- chalcopyrite CdGeAs2 (I-42d), Cu substituting for Ge, 1 in 8: HSE06 computed largest spacing between adjacent energy levels near the Fermi level 0.323 eV, computed E_LUMO − E_HOMO 0.000 eV; vs lab value: undoped CdGeAs2 (I-42d): band gap = 0.57 eV
- Pb₇S₆Se (No. 148), neutral Se(S) center, pure-element reservoirs, 28-atom supercell: r²SCAN formation enthalpy 0.07 eV
- K₂HOBr(0 1 0) slab (No. 11), 8.4 Å thick: HISS (remark: doubtful: it includes the strain energy of another functional's geometry) surface energy σ 0.25 J m-2
- Al₂In₂AsSb₃(112̄0) slab (No. 156), 8.8 Å thick: MACE-MPA-0 (machine-learned potential) surface energy σ 0.40 J m-2